First-principles data

Formula, Symmetry, System, experimental value, Functional, Remark, Result
Mg₂Ir₂Si, "C2/c, monoclinic", nonmagnetic calculation, -, r²SCAN, -, density 8.92 g/cm3; atomisation energy per atom 5.10 eV per atom; D(E_F) 0.18 per eV per atom
chalcopyrite CuInS2, I-42d, -, volume = 21.04 Å³/atom (diffraction), r²SCAN, -, V/N 21.2 Å³/atom
Na₂MnRuO₄, "C2/m, monoclinic", -, -, r²SCAN+U, the magnetic order is undecided, maximum local magnetic moment 4.10 μB; magnetization 0.39 T; energy of the lowest non-ferromagnetic order relative to the ferromagnetic state -110 meV per magnetic atom
PI₃, "P6₃, hexagonal", -, -, HSE06, -, calculated band gap E_g 2.82 eV